{"formula": "rhombohedral Ba₆Ca₇", "sg": "R3̄m, no. 166", "xc": "r²SCAN", "log-log slope of magnetic moment versus volume": -0.01, "bulk modulus [GPa]": 12.6}
{"formula": "orthorhombic Ba₂InZrS₅", "sg": "Cmc2₁, no. 36", "xc": "r2SCAN+rVV10", "log-log slope of magnetic moment versus volume": 0.53, "bulk modulus [GPa]": 45.9}
{"formula": "Sr4Fe3O10", "sg": "I4/mmm", "xc": "r2SCAN+U", "log-log slope of magnetic moment versus volume": 0.22, "bulk modulus [GPa]": 145}
{"formula": "Mn2Ni3As", "sg": "R-3m", "xc": "r²SCAN", "log-log slope of magnetic moment versus volume": 0.27, "bulk modulus [GPa]": 156}
{"formula": "triclinic Co₂P₃O₁₀", "sg": "P1̄, no. 2", "xc": "r2SCAN+U", "log-log slope of magnetic moment versus volume": 0.02, "bulk modulus [GPa]": 42.3}
{"formula": "CePdPb", "sg": "P-62m", "xc": "r²SCAN", "log-log slope of magnetic moment versus volume": 0.22, "bulk modulus [GPa]": 81.0}
{"formula": "SrFeAuP", "sg": "P4/nmm", "xc": "r²SCAN", "log-log slope of magnetic moment versus volume": 0.89, "bulk modulus [GPa]": 68.8}
{"formula": "tetragonal ScMgHf₂", "sg": "P4mm, no. 99", "xc": "r²SCAN", "log-log slope of magnetic moment versus volume": 1.69, "bulk modulus [GPa]": 69.4}
{"formula": "MnRh", "sg": "Pm-3m", "xc": "r²SCAN", "log-log slope of magnetic moment versus volume": 0.50, "bulk modulus [GPa]": 174}
{"formula": "V12AuSi3", "sg": "Pmmm", "xc": "r²SCAN", "log-log slope of magnetic moment versus volume": 12.8, "bulk modulus [GPa]": 178}
{"formula": "Fe2CuAl2", "sg": "R-3m", "xc": "r²SCAN", "log-log slope of magnetic moment versus volume": 0.75, "bulk modulus [GPa]": 144}
{"formula": "monoclinic MgZn₂V₃O₈", "sg": "C2/m, no. 12", "xc": "r2SCAN+U", "log-log slope of magnetic moment versus volume": 0.16, "bulk modulus [GPa]": 178}
{"formula": "tetragonal Ti₅VCo₄", "sg": "P4/mmm, no. 123", "xc": "r²SCAN", "log-log slope of magnetic moment versus volume": 2.78, "bulk modulus [GPa]": 144}
{"formula": "tetragonal MnRh₅S", "sg": "P4/mmm, no. 123", "xc": "r²SCAN", "log-log slope of magnetic moment versus volume": 0.66, "bulk modulus [GPa]": 217}
{"formula": "rhombohedral BiFeO₃", "sg": "R3m, no. 160", "xc": "r2SCAN+U", "log-log slope of magnetic moment versus volume": 0.17, "bulk modulus [GPa]": 101, "measured": "BiFeO3 (R3c): bulk modulus = 100 GPa (powder, synchrotron XRD in a diamond anvil cell at room temperature)"}
{"formula": "orthorhombic Eu₂SnO₄", "sg": "Pbam, no. 55", "xc": "r²SCAN", "log-log slope of magnetic moment versus volume": -0.02, "bulk modulus [GPa]": 120}
{"formula": "monoclinic Cr₅Se₈", "sg": "C2/m, no. 12", "xc": "r²SCAN", "log-log slope of magnetic moment versus volume": 0.43, "bulk modulus [GPa]": 40.3}
{"formula": "cubic VWMoMn", "sg": "F4̄3m, no. 216", "xc": "r²SCAN", "log-log slope of magnetic moment versus volume": 3.70, "bulk modulus [GPa]": 171}
{"formula": "BaSr15Ca4", "sg": "P4/mmm", "xc": "r²SCAN", "log-log slope of magnetic moment versus volume": 1.47, "bulk modulus [GPa]": 12.1}
{"formula": "orthorhombic NbFeSi", "sg": "Pnma, no. 62", "xc": "r²SCAN", "log-log slope of magnetic moment versus volume": 1.72, "bulk modulus [GPa]": 181}
{"formula": "cubic TiNbMn₂", "sg": "Fm3̄m, no. 225", "xc": "r²SCAN", "log-log slope of magnetic moment versus volume": 6.68, "bulk modulus [GPa]": 186}
{"formula": "CrNbSe4", "sg": "P2/m", "xc": "r2SCAN+rVV10", "log-log slope of magnetic moment versus volume": 0.19, "bulk modulus [GPa]": 30.4}
{"formula": "ScZr2Rh", "sg": "P4mm", "xc": "r²SCAN", "log-log slope of magnetic moment versus volume": 0.21, "bulk modulus [GPa]": 102}
{"formula": "cubic NbVFe₄", "sg": "F4̄3m, no. 216", "xc": "r²SCAN", "log-log slope of magnetic moment versus volume": 1.85, "bulk modulus [GPa]": 141}
{"formula": "tetragonal LaMn₂Ge₂", "sg": "I4/mmm, no. 139", "xc": "r²SCAN", "log-log slope of magnetic moment versus volume": 0.54, "bulk modulus [GPa]": 78.9}
{"formula": "monoclinic Nb₅VRu₄", "sg": "C2/m, no. 12", "xc": "r²SCAN", "log-log slope of magnetic moment versus volume": 3.87, "bulk modulus [GPa]": 227}
{"formula": "SrLa", "sg": "P4/nmm", "xc": "r²SCAN", "log-log slope of magnetic moment versus volume": 1.57, "bulk modulus [GPa]": 16.1}
{"formula": "V2Cr2C3", "sg": "C2/m", "xc": "r²SCAN", "log-log slope of magnetic moment versus volume": 2.33, "bulk modulus [GPa]": 197}
{"formula": "cubic NiCd", "sg": "Fd3̄m, no. 227", "xc": "r²SCAN", "log-log slope of magnetic moment versus volume": 2.28, "bulk modulus [GPa]": 106}
{"formula": "hexagonal MnRu₃", "sg": "P6₃/mmc, no. 194", "xc": "r²SCAN", "log-log slope of magnetic moment versus volume": 1.91, "bulk modulus [GPa]": 234}
{"formula": "tetragonal Ni₅Zn₄", "sg": "I4/mmm, no. 139", "xc": "r²SCAN", "log-log slope of magnetic moment versus volume": 4.83, "bulk modulus [GPa]": 160}
{"formula": "cubic Ba₂MgPtO₆", "sg": "Fm3̄m, no. 225", "xc": "r²SCAN", "log-log slope of magnetic moment versus volume": 0.05, "bulk modulus [GPa]": 131}